With GGA-PBEsol, we obtain for AsGa2N3 (Imm2) (on the lattice of InGa2N3) (remark: without LO-TO splitting) an ω_max(Γ) of 649 cm⁻¹. Calculations on face-centered cubic Ir with SevenNet-0 (machine-learned potential) yield a polycrystalline longitudinal sound velocity of 4.291 km s⁻¹, a polycrystalline transverse sound velocity of 1.719 km s⁻¹ and a Debye temperature (elastic) of 237.3 K. Experiment gives it a longitudinal speed of sound of 5380 m/s (fcc, 293 K), a transverse speed of sound of 3.145 km/s (298 K, quasi-isotropic) and a Debye temperature of 420 K (low-temperature value). With PET-MAD-S 1.6 (machine-learned potential), we obtain for Hf2Ti2AlN3 (P63/mmc) (-2% equibiaxial strain in (0001)) an average volume per atom of 12.2 Å^3/atom. Calculations on Li2V3SeO8 (R-3m) with PBE+U yield an average volume per atom of 11.1 Å^3/atom. With MACE-MPA-0 (machine-learned potential), we obtain for Mg5CuO6 (Cmmm) a formation energy of -2.45 eV/atom. With PET-OMAD-S (machine-learned potential), we obtain for VRe4 (Fmmm) an average volume per atom of 14.3 Å^3/atom. With RPBE, we obtain for AgGaSi (F-43m) (remark: without LO-TO splitting) an ω_max(Γ) of 197 cm⁻¹. Calculations on face-centered cubic Pd with r²SCAN yield a mean density of states in a window of roughly ±0.2 eV centred on EF of 2.074 states/eV per atom, a mean Fermi speed of 2.918 10⁵ m/s and a m.p. of 1492 K. In experiments on it, the melting point is 1828 K (99.5% pure). With DFT-LDA, we obtain for AlBNP (P-6m2) (+4.5% [1-100]/[11-20] shear strain) a lowest zone-center optical phonon frequency (negative if imaginary) of 47.14 cm⁻¹. Calculations on HfSnO4 (Pmmn) (at p = 8 GPa) with GGA-PBEsol yield a cell length a of 3.504 Å, a b of 3.545 Å, a lattice constant c of 10.34 Å, a volumetric mass density of 9.343 g/cm3, a mean NN distance of 2.032 Å and a mean distance between the tin site and the 8 closest atoms of 2.206 Å. With B3LYP, we obtain for Ba3HfSn2O9 (Cmmm) a calculated Eg (direct) of 4.435 eV. With revPBE, we obtain for MgCdZn4O6 (P2/m) (-0.8% equibiaxial strain in (001)) a calculated Eg (direct) of 1.178 eV. With PET-OMat-S (machine-learned potential), we obtain for ordered Ca0.5Sr0.5TiO3 (Pmm2) an average volume per atom of 12.3 Å^3/atom. Calculations on BaIn2P2 (P63/mmc) with RPBE yield an average volume per atom of 29.9 Å^3/atom. Experimentally, BaIn2P2 (P21/m) has a volume of 26.92 Å³/atom (90 K, diffraction). With PW91, we obtain for CsAgO (I4/mmm) (initial space group I4/m) (remark: doubtful: it includes the strain energy of another functional's geometry) a formation energy of -0.85 eV/atom. Calculations on CaAgCoAs2 (I-4m2) (-1.5% equibiaxial strain in (110)) with GGA-PBEsol (remark: not the ground state) yield a mean density of states in a window of roughly ±0.2 eV centred on EF of 0.694 states/eV per atom, a spin polarization near the Fermi level of -45.98 %, a largest on-site spin moment of 0.754 μ_B, an E(ε) − E(0) of 1.876 meV per atom and a direction-averaged in-plane stress σip (positive for tension) of -1.200 GPa. Calculations on ScAlN2 (P3m1) (at 20 GPa) with r²SCAN yield a lowest zone-center optical phonon frequency (negative if imaginary) of 154.4 cm⁻¹, a direction-averaged optical dielectric constant of 5.592, a static refractive index n(0) averaged over directions of 2.365 and a ne − no of 0.098. With GGA-PBE, we obtain for orthorhombic CaH2 (-1.6% equibiaxial strain in (010)) an E(ε) − E(0) of 1.936 meV per atom and a direction-averaged in-plane stress σip (positive for tension) of -1.646 GPa. Calculations on ordered Cd0.5Hg0.5Se (P-4m2) (-3% equibiaxial strain in (001)) with PBE0 yield a calculated Eg of 0.87 eV. Calculations on HfSiGe2 (P3m1) with PET-OMat-S (machine-learned potential) yield a formation energy of 0.31 eV/atom. Calculations on rock-salt GeSe (Fm-3m) with GGA-PBEsol yield a cell length a of 5.554 Å, a volumetric mass density of 5.877 g/cm3, a mean NN distance of 2.777 Å, a shortest Se–neighbor distance in the first coordination shell of 2.777 Å and a distance from selenium to the furthest atom in its first coordination sphere of 2.777 Å. When it is measured, a = 5.73 Å (high-temperature cubic B1). When GeSe (orthorhombic, Pnma) is measured, the density is 5.6 g/cm³ (298 K). With r²SCAN, we obtain for RuV2WO10 (Pmn21) (ε_biax = +3% in the (001) plane, all other strains zero) (remark: doubtful: the average over energy may be far from the value at the Fermi level itself, and can even change the other way) a mean density of states in a window of roughly ±0.4 eV centred on EF of 0.218 states/eV per atom. Calculations on Ru2FeNi (C2/m) (-2.4% equibiaxial strain in (001)) with GGA-PBE yield a mean density of states in a window of roughly ±0.2 eV centred on EF of 1.105 states/eV per atom, a mean Fermi speed of 3.602 10⁵ m/s, a spin polarization near the Fermi level of 2.74 % and a largest on-site spin moment of 1.982 μ_B. With HSE06@PBE, we obtain for matlockite (PbFCl) (P4/nmm) (-1% biaxial strain in the (100) plane) a calculated Eg of 4.47 eV. Experiment gives unstrained PbFCl (P4/nmm) a band gap of 5.2 eV (single crystal, reflection spectroscopy). With GGA-PBEsol, we obtain for Rb2GeSe3 (C2/m) (+3% equibiaxial strain in (001)) a CBM effective mass of 1.02 m₀. With GGA-PBE, we obtain for an ultrathin sheet of ordered Zr0.75Ti0.25S2 a formation energy of -1.49 eV/atom. Calculations on W2MoSi6 (C222) (uniaxial strain ε = +0.8% along [100]) with PET-OMAD-S (machine-learned potential) yield an E(ε) − E(0) of 0.894 meV per atom and a uniaxial stress σ (positive in tension) of 2.687 GPa. Calculations on ordered Mg0.25Cd0.75Te (P3m1) with MACE-MPA-0 (machine-learned potential) yield an average volume per atom of 36.3 Å^3/atom. With revPBE, we obtain for hexagonal close-packed Ni (remark: doubtful) a total magnetic moment per atom of 0.61 Bohr magnetons per atom. As measured, Ni (Fm-3m) has a saturation moment per atom of 0.606 μB (extrapolated to 0 K). With PBE+U, we obtain for EuPd2Ag3 (P6322) a formation energy of -0.16 eV/atom. With GGA-PBE, we obtain for Tl3AsSe3 (R3m) (-1% biaxial strain in the (10-10) plane) a lowest zone-center optical phonon frequency (negative if imaginary) of 17.26 cm⁻¹. Calculations on Fe3Co3Si2 (R3m) with DFT-LDA yield a total magnetic moment per atom of 1.32 Bohr magnetons per atom. In experiments on Fe1.5Co1.5Si (alloy, Fm-3m), the saturation moment per atom is 1.405 μB (1.8 K, SQUID magnetometry).